Crystal	Symmetry	experiment	Functional	Remark	Volume [Å³ per atom]
chalcostibite copper antimony disulphide	-	volume 20.69 Å³/atom (diffraction)	DFT (r2SCAN)	-	21.0
Al6GaBP8	F-43m	-	r2SCAN+SOC	-	19.3
TiSiGe	Fdd2	-	DFT (r2SCAN)	-	14.9
alumotantite (aluminum orthotantalate)	-	volume 10.06 Å³/atom (diffraction)	MACE-MPA-0 (machine-learned potential)	-	10.3
orthorhombic Al2As2In2PSb	Cmmm, #65	-	DFT (r2SCAN)	-	21.5
orthorhombic MgPb	Pmma, #51	-	PET-MAD-S 1.6 (machine-learned potential)	doubtful	25.6
monoclinic Hf2S2Se4Zr	Cm, #8	-	SevenNet-0+D3(BJ) (machine-learned potential)	-	23.2
orthorhombic Hg3S2Se2Zn	Pmm2, #25	-	DFT (r2SCAN)	-	26.0
trigonal Al3Pt2	P-3m1, #164	-	DFT-PBE	-	16.3
HfZrCl6	P-31m	-	PBE+D3(BJ)	-	25.9
GaScP2	P4/mmm	-	DFT-PBE	-	18.5
rhombohedral AsAu3S3	R3c, #161	-	DFT-PBEsol	-	20.6
Cd3ZnSe2S2	Pmm2	-	DFT-PBEsol	-	24.9
rhombohedral BiLi2NbO6	R-3, #148	-	DFT-PBEsol	-	11.2
Cs5KTe2H2	I4/mmm	-	PBE+D3(BJ)	-	39.2
orthorhombic GeMg2O8SiZn2	Imm2, #44	-	rigid-ion Morse (force field)	-	9.9
YScGeSiO7	P1	-	DFT-PBE	-	13.0
tetragonal CSi3	P-4m2, #115	-	DFT-PBE	-	14.9
monoclinic AsCd8P5Rb2	P2/m, #10	-	DFT-PBE	-	26.4
PbSi3C3Sn	P3m1	-	rev-vdW-DF2	-	15.3
rhombohedral ordered Sn0.5Ge0.5Sb	R3m, #160	-	DFT-PBEsol	-	31.1
orthorhombic barium sulphite	Pnma, #62	-	SevenNet-l3i5 (machine-learned potential)	-	17.1
orthorhombic ordered Ga0.5Al0.5P	Pmc21, #26	-	DFT (r2SCAN)	-	20.4
face-centered cubic platinum	-	volume 15.08 Å³/atom (diffraction)	SCAN	-	14.8